1. In2PAs [Cm], (010) face, d_slab = 4.2 Å: r2SCAN surface energy γ 0.5 J m-2
2. tavorite LiCoSO4F, neutral H at an interstitial site, calculated in a cell of 32 atoms: r2SCAN+rVV10 net spin magnetisation per cell 11 Bohr magnetons, largest atomic spin magnetic moment 2.532 Bohr magnetons
3. MoAlN2 [P3m1]: PBEsol density of electronic states g(E) within roughly 0.2 eV on either side of the Fermi level 0.738 states/eV per atom, ⟨vF⟩ 2.351 10⁵ m/s, arithmetic mean of the Voigt and Reuss shear moduli 78.24 GPa, Young's modulus (Voigt–Reuss–Hill average) 210.4 GPa, C11 304.0 GPa, C12 148.6 GPa
4. IrPtSn4 [P4/mmm], (101) face, d_slab = 3.7 Å: r2SCAN+rVV10 (remark: doubtful) density of electronic states g(E) within roughly 0.2 eV on either side of the Fermi level 0.619 states/eV per atom
5. zirconium diselenide [P-6m2], ultrathin sheet, 2-layer-thick film: rev-vdW-DF2 (remark: doubtful: the result may have an error that comes from the set-up or the analysis) IP 5.6 eV; vs expt.: ZrSe2 (P-3m1): ionisation energy 6.12 eV (single crystal, (001) face, photoemission)
6. Ti2Pd2Ag [P4/mbm], (100) surface, 3.7 Å film: HSE06 density of electronic states g(E) within roughly 0.2 eV on either side of the Fermi level 0.560 states/eV per atom
7. indium(III) sulfide [I41/amd]: r2SCAN ΔEf -0.8 eV/atom; vs expt.: formation enthalpy -355.6 kJ/mol (298 K)
8. VCdI4, ultrathin sheet: PBEsol E_vac − E_CBM 4.3 eV
9. Al2WO6 [P-31m], (11-20) face, d_slab = 4.8 Å: PBEsol surface energy γ 1.3 J m-2
10. InAl3P4 [Pm], neutral H interstitial, 32-atom cell, from the pure elements: WC (remark: doubtful: it includes the strain energy of another functional's geometry) E_form 1.4 eV
11. CsVS3, film, in (100) orientation,, thickness ≈ 10 Å, indices referred to the ordered cell, O substituted for the outermost S: MS1 E_vac − E_CBM 3.6 eV
12. BaInGe [P3m1], (11-20) face, d_slab = 4.6 Å: HSE06 calculated bandgap energy 0.0 eV